Computed values

ZrTe2 in P-3m1, two-dimensional (2D) nanosheet, thickness of 4 layers by PBE+D3(BJ) → mean distance to the nearest neighbour 2.889 Å, height between the outermost atoms 23.39 Å, mean spacing of the layers 6.575 Å
GaScN2 in Pmmn, neutral Ga monovacancy, supercell size: 32 atoms by r2SCAN meta-GGA (remark: doubtful: the moment doesn't fit the electron count, so bands are partly filled on this k-mesh) → net spin moment of the cell 2.294 μB, largest spin moment on one atom 0.268 μB
ReTi2B2 in P4/mbm, Cr substitutional on Re, sublattice concentration 1/6 by r²SCAN+rVV10 → density of states within about 0.4 eV of the Fermi level 0.308 states/eV per atom
L10-ordered GaMn (110), film thickness 9.6 Å by DFT (PBE) → density of states within about 0.2 eV of the Fermi level 0.660 states/eV per atom, spin polarisation near the Fermi level -14.02 %, largest spin moment on one atom 3.153 μB
GeSiO3 in R-3, two-dimensional (2D) nanosheet, thickness of 2 layers by rev-vdW-DF2 → cleavage energy 0.22 J/m²
WSSe in R3m, sheet, 1 layer by LAK → hole mass (harmonic mean over directions) 0.445 m_e
ZnMnO2 in P1, neutral Zn monovacancy (site 1 of 2), supercell size: 32 atoms by DFT (PBE) (remark: doubtful: the moment doesn't fit the electron count, so bands are partly filled on this k-mesh) → calculated gap between filled and empty levels 0.000 eV
Ru2PAs (100) in Pmn21, film thickness 6.4 Å by DFT (PBE) → density of states within about 0.2 eV of the Fermi level 0.841 states/eV per atom
InLi3 (110) in Fm-3m, film thickness 9.4 Å by WC → work function 3.64 eV
SnS in Pnma by DFT (PBE) → volume 26.0 Å³ per atom [measured: volume = 24.31 Å³/atom (diffraction)]
SiS2 in P21/c, two-dimensional (2D) nanosheet, thickness of 2 layers by PBEsol+D3 → ionization potential 6.45 eV
NiPtFe in P3m1 by vdW-DF2 → density of states within about 0.4 eV of the Fermi level 0.915 states/eV per atom, spin polarisation near the Fermi level -54.30 %, largest spin moment on one atom 2.783 μB
YB4 (100) in P4/mbm, film thickness 7.1 Å by PET-MAD-S 1.6 (machine-learned potential) → surface energy 2.51 J/m²
β-Ga2O3 (001) in C2/m, film thickness 16.8 Å by r2SCAN meta-GGA → calculated smallest direct gap 1.917 eV [measured: bulk Ga2O3 (β, monoclinic, C2/m): smallest direct gap = 4.76 eV]
Au2Hf in I4/mmm, vanadium substitutional on Hf, sublattice concentration 1/9 by PET-OMat-S (machine-learned potential) → substitution energy 1.51 eV
CuPt-type AgPt (10-10), film thickness 4.9 Å by DFT (PBE) → surface energy 1.33 J/m²